- HfZrCN (P4/mmm), (110) surface plane, 9.2-Å-thick slab: PBEsol work function 3.12 eV
- ScZrGa2Ge2 (Amm2), (010) surface plane, 3.9-Å-thick slab: PBEsol surface energy 1.37 J/m2
- TiSi2O6 (C222), N_O center (next to 2 Si), dopant: N, 16.7%: PBE0+D3(BJ)-ATM (remark: doubtful) calculated widest gap near the Fermi level 2.942 eV
- InCl, (001) thin film, ≈9 Å thick, In → Ag substitution at the outermost In sites: HSE06 ionization energy 6.49 eV
- TiMoSi4 (P2/c): LDA calculated band gap 0.00 eV
- Pb2CGe (R3m), (11-20) surface plane, 9.9-Å-thick slab: PBEsol (remark: doubtful) density of states within about 0.2 eV of the Fermi level 0.411 states/eV per atom
- TiMoTe2Se2, sheet: MACE-MPA-0 (machine-learned potential) energy of formation -0.65 eV/atom
- AlBAsSb (R3m), (11-20) surface plane, 5.8-Å-thick slab: r2SCAN+D3(BJ) calculated band gap 0.00 eV
- Mn2V2O7 (C2/m), v_Mn⁰ center, 33-atom supercell: HSE06 (remark: doubtful) calculated widest gap near the Fermi level 0.419 eV; vs experiment: undoped Mn2V2O7 (beta, monoclinic thortveitite-like, C2/m): band gap = 1.75 eV (powder, UV-vis diffuse reflectance)
- In2AlP2Sb (P3m1), Te_P center (next to 1 Al and 3 In), 1 of 8 replaced: PBE density of states within about 0.4 eV of the Fermi level 0.174 states/eV per atom
- Ti2NbN3 (Immm): PBE volume 10.0 Å³/atom
- Sc3InN4 (Fmmm), neutral N vacancy (site 1 of 3), 32-atom cell: PBE mean outward shift of the defect site's first shell of neighbours 0.048 Å, largest shift of a host atom 0.142 Å
- SnGeSi4 (Imm2), (010) surface, 4.0 Å film, hydrogen-capped: PBEsol distance between the film's outermost nuclei other than H 2.106 Å, shortest distance between two atoms other than H 2.334 Å
- ordered Cd0.5Mg0.5Te (P3m1), V_Te⁰ center (next to 3 Cd and 1 Mg), 36-site supercell, all Δμ = 0 relative to the elemental phases: PBEsol defect formation energy 2.78 eV
- AgSbBr4 (P2/m), O_i⁰ center, 24-site supercell, all Δμ = 0 relative to the elemental phases: LDA (remark: doubtful: it includes the strain energy of another functional's geometry) defect formation energy -0.39 eV
- InBi (F-43m), (110) surface, 19.4 Å film: PBE (remark: doubtful) density of states within about 0.2 eV of the Fermi level 0.064 states/eV per atom
- GeI2 (R-3m), free-standing 2D crystal, 1-layer slab: rev-vdW-DF2 ionization energy 6.04 eV
- wurtzite InN, (11-20) surface plane, 5.4-Å-thick slab: PBEsol electron affinity 4.90 eV; vs experiment: InN (P63mc): electron affinity = 5.8 eV
- PbHfS3 (Pnma), (010) surface, 5.7 Å film: PBE ionization energy 5.75 eV
- PtGa, (001) thin film, ≈8 Å thick, Pt → Co substitution at the outermost Pt sites: PBE work function 4.67 eV
- ordered InTe0.25Se0.5S0.25 (P3m1), P_S center, 1 of 4 replaced: HSE06 calculated widest gap near the Fermi level 0.585 eV, calculated gap between filled and empty levels 0.000 eV
- ordered Hf0.5Zr0.5O2 (I4_1/a), V_O⁰ center, 24-atom supercell: HSE06@PBE calculated widest gap near the Fermi level 3.397 eV, calculated gap between filled and empty levels 1.876 eV
- Ga6P3Sb2As (C2): r2SCAN volume 23.3 Å³/atom
- PbSrHfTiO6 (Pmm2), Ni_Hf center, 1 of 4 replaced: PBEsol lattice constant a 5.596 Å, lattice constant b 5.639 Å, lattice constant c 4.006 Å, mean distance from the doped site to its 6 nearest neighbours 1.898 Å, change in volume per atom -3.892 %
- TiNbCN (R3m): PBEsol density of states within about 0.4 eV of the Fermi level 0.338 states/eV per atom
- PtFeCo6 (Fm-3m): PET-OMat-S (machine-learned potential) bulk modulus 181 GPa
- RuRhAl2 (P4/mmm), (110) surface plane, 6.3-Å-thick slab: LDA (remark: doubtful: it includes the strain energy of another functional's geometry) surface energy 2.56 J/m2
- L12 AlCu3, Sn_Cu center, 1 of 24 replaced: PBE mean distance from the doped site to its 12 nearest neighbours 2.735 Å, change in volume per atom 3.000 %
- Ti2InN3 (P-3m1), (10-10) surface plane, 5.3-Å-thick slab: PBEsol mean distance to the nearest neighbour 1.878 Å, distance between the film's outermost nuclei 5.415 Å, shortest distance between two atoms 1.791 Å
- Rb2CdI3Cl (Immm): PET-MAD-S 1.6 (machine-learned potential) shear modulus (Hill average) 6.39 GPa, Young's modulus (Hill average) 16.90 GPa, highest zone-centre vibration of the computed cell 200.7 cm⁻¹, Poisson's ratio (Hill average) 0.323, longitudinal speed of sound in a polycrystal 2.456 km/s, transverse speed of sound in a polycrystal 1.256 km/s
- Al6SbP2As3 (P31m), (10-10) surface plane, 18.1-Å-thick slab: PBE (remark: doubtful: it includes the strain energy of another functional's geometry) surface energy 0.72 J/m2
- CdZn5Te6 (P1): PBEsol+D3(BJ)+U calculated widest gap near the Fermi level 1.072 eV, calculated gap between filled and empty levels 1.072 eV